Simulation summary

Hf$_{2}$Ti$_{2}$P in #164 by DFT-HSE06 => density of states within about 0.2 eV of the Fermi level 0.505 states/eV per atom
HfNbAsP in #187, at the lattice parameters of HfZrAsP by DFT-r2SCAN => density of states within about 0.2 eV of the Fermi level 0.461 states/eV per atom
Mn$_{3}$Pt in #221 by DFT-HSE06 => density of states within about 0.2 eV of the Fermi level 0.235 states/eV per atom, spin polarisation near the Fermi level -8.01 %, largest spin moment on one atom 3.831 μB; vs measured: ordered moment 3 μB (for Mn, give or take 0.3, at 77 K, by neutron diffraction, on a powder)
BaCuSn$_{3}$ in #107, (100)-plane biaxial strain: +1% by BEEF-vdW => density of states within about 0.2 eV of the Fermi level 0.302 states/eV per atom, energy relative to the unstrained cell 0.873 meV/atom, mean in-plane stress, positive in tension 0.491 GPa
Ru$_{2}$RhAl$_{3}$ in #65, at the lattice parameters of Ru$_{2}$NiAl$_{3}$ by DFT-HSE06 => density of states within about 0.2 eV of the Fermi level 0.284 states/eV per atom
AuPd$_{2}$Sn in #123 by DFT-r2SCAN => density of states within about 0.2 eV of the Fermi level 0.579 states/eV per atom, mean Fermi velocity 4.947 10⁵ m/s, Drude plasma energy (mean over directions) 5.636 eV, Drude plasma energy (in the basal plane) 5.491 eV, Drude plasma energy (along c) 5.917 eV, resistivity times mean free path, ρλ (mean over directions) 9.360 10⁻¹⁶ Ω m²
MgAl$_{2}$Si$_{2}$ in #164 by DFT-HSE06 => density of states within about 0.2 eV of the Fermi level 0.087 states/eV per atom
Mg$_{2}$Rh$_{3}$In in #65, -2.25% uniaxial deformation along [100], cell otherwise fixed by DFT-HSE06 => density of states within about 0.2 eV of the Fermi level 0.309 states/eV per atom, energy relative to the unstrained cell 6.240 meV/atom, uniaxial stress, positive in tension -6.082 GPa
manganese disilicide (MnSi$_{2}$) in #140 by DFT-HSE06 => density of states within about 0.2 eV of the Fermi level 0.303 states/eV per atom
Zr$_{2}$CO in #166, uniaxial strain ε = -1% along [0001] by HISS+SOC => density of states within about 0.2 eV of the Fermi level 0.213 states/eV per atom, mean Fermi velocity 7.966 10⁵ m/s, energy relative to the unstrained cell 1.251 meV/atom, uniaxial stress, positive in tension -3.172 GPa
MoV$_{2}$S$_{6}$ in #148 by DFT (LDA) => density of states within about 0.2 eV of the Fermi level 0.621 states/eV per atom
Ir$_{3}$Cu in #166, at the lattice parameters of Ir$_{3}$Pt by HSE03 => density of states within about 0.2 eV of the Fermi level 0.692 states/eV per atom, mean Fermi velocity 6.271 10⁵ m/s